{"compound": "MoRu2Si", "space_group": "No. 123", "method": "DFT (r2SCAN)", "remark": "without LO-TO splitting", "ω_max(Γ) [cm-1]": 360}
{"compound": "AlAsO4", "space_group": "No. 13", "method": "DFT (PBEsol)", "remark": "without LO-TO splitting", "ω_max(Γ) [cm-1]": 809}
{"compound": "NaLaGeO4", "space_group": "No. 129", "system": "using the NaLaHfO4 cell parameters", "method": "DFT (PBEsol)", "remark": "without LO-TO splitting", "ω_max(Γ) [cm-1]": 760}
{"compound": "Cu4ZnAl", "space_group": "No. 12", "system": "(100) plane strained biaxially by +1.5%, remaining dimensions unchanged", "method": "DFT (r2SCAN)", "remark": "doubtful: it relaxed to a cell whose proportions differ from the given one's by over 8%; without LO-TO splitting", "ω_max(Γ) [cm-1]": 289}
{"compound": "TiRhP", "space_group": "No. 216", "method": "DFT (r2SCAN)", "remark": "without LO-TO splitting", "ω_max(Γ) [cm-1]": 285}
{"compound": "wurtzite MgSe", "space_group": "P63mc", "system": "+2.25% uniaxial strain along [1-100], other dimensions held", "method": "DFT (PBEsol)", "remark": "without LO-TO splitting", "ω_max(Γ) [cm-1]": 278}
{"compound": "fluorite-type PtSn2", "space_group": "No. 225", "method": "HSE03", "remark": "without LO-TO splitting", "ω_max(Γ) [cm-1]": 144}
{"compound": "Ca3PBrI2", "space_group": "No. 6", "system": "using the Cd3PBrI2 cell parameters", "method": "DFT (r2SCAN)", "remark": "without LO-TO splitting", "ω_max(Γ) [cm-1]": 345}
{"compound": "GaBi3Se3Te3", "space_group": "No. 6", "method": "r2SCAN+rVV10", "remark": "without LO-TO splitting", "ω_max(Γ) [cm-1]": 208}
{"compound": "YNi3Cu2", "space_group": "No. 191", "system": "(0001) plane strained biaxially by +1.5%, remaining dimensions unchanged", "method": "DFT (r2SCAN)", "remark": "without LO-TO splitting", "ω_max(Γ) [cm-1]": 300}
{"compound": "CsScBiH", "space_group": "P3m1", "method": "r2SCAN+D3(BJ)-ATM", "remark": "without LO-TO splitting", "ω_max(Γ) [cm-1]": 1373}
{"compound": "HfS", "space_group": "No. 109", "method": "DFT (LDA)", "remark": "without LO-TO splitting", "ω_max(Γ) [cm-1]": 368}
{"compound": "TbRu2B2", "space_group": "No. 139", "system": "uniaxial strain ∥ [110]: -1%", "method": "PET-OMat-S (machine-learned potential)", "remark": "without LO-TO splitting", "ω_max(Γ) [cm-1]": 576}
{"compound": "Ti3Pb", "space_group": "No. 63", "method": "DFT (r2SCAN)", "remark": "without LO-TO splitting", "ω_max(Γ) [cm-1]": 272}
{"compound": "4H-ZnS", "system": "under biaxial strain of +1.2% in the (0001) plane", "experimental value": "unstrained ZnS (F-43m): highest zone-centre phonon = 277 cm⁻¹ (Raman scattering at room temperature)", "method": "DFT (PBEsol)", "remark": "without LO-TO splitting", "ω_max(Γ) [cm-1]": 333}
{"compound": "ZrFeRhGa", "space_group": "No. 216", "method": "DFT (r2SCAN)", "remark": "without LO-TO splitting", "ω_max(Γ) [cm-1]": 235}